Simulation summary

According to GGA-PBE, NbO₈Ti₃ (space group C2/m, no. 12) has a cell volume per atom of 11.0 Å³ per atom. At the LDA level, zincblende GeSi shows a Hill shear modulus of 62.49 GPa, a Young's modulus (Voigt–Reuss–Hill average) of 150.9 GPa, an elastic stiffness c11 of 148.8 GPa, an elastic stiffness c12 of 54.31 GPa and an elastic stiffness c44 of 75.38 GPa. At the GGA-PBE level, AuSn₂ (space group I4/mmm, no. 139) shows a formation energy from the elements of -0.06 eV per atom. In the lab, AuSn2 (Pbca) shows a formation enthalpy of -10.14 kcal/mol (298.15 K). At the PET-MAD-S 1.6+D3(BJ) (machine-learned potential) level, AlAs₈B₇ (space group Imm2, no. 44) (remark: without LO-TO splitting) shows a highest-frequency Γ mode without LO–TO splitting of 1006 cm⁻¹. At the HSE06@PBE level, carbon dioxide (space group C2/c, no. 15) shows a computed minimum vertical band gap of 9.576 eV. At the GGA-PBEsol level, S₄SnSr₂ (space group Ama2, no. 40) (+1.2% (010) biaxial strain) shows a unit-cell parameter a of 10.07 Å, a cell length b of 10.15 Å, a unit cell dimension c of 7.295 Å, a ρ_calc of 3.763 g/cc, a mean nearest-neighbor separation of 2.551 Å and a shortest bond length from S to its first coordination sphere of 2.401 Å. Experimentally, S4SnSr2 (Ama2) has a = 9.977, b = 10.311, c = 7.243 Å (powder X-ray diffraction, on the paper's own axes). Experimentally, unstrained S4SnSr2 (orthorhombic) has a density of 3.66 g/cm³ (alternative orthorhombic cell, X-ray density). According to GGA-PBEsol, AlGaInSb₃ (space group Imm2, no. 44) (+2% (100) biaxial strain) (remark: without LO-TO splitting) has a highest-frequency Γ mode without LO–TO splitting of 306 cm⁻¹. According to r²SCAN, 3C-silicon carbide (space group F4̄3m, no. 216) (+2.4% [110] uniaxial strain) has a cell volume per atom of 10.5 Å³ per atom. In experiments on unstrained SiC (F-43m), the volume is 10.35 Å³/atom (diffraction).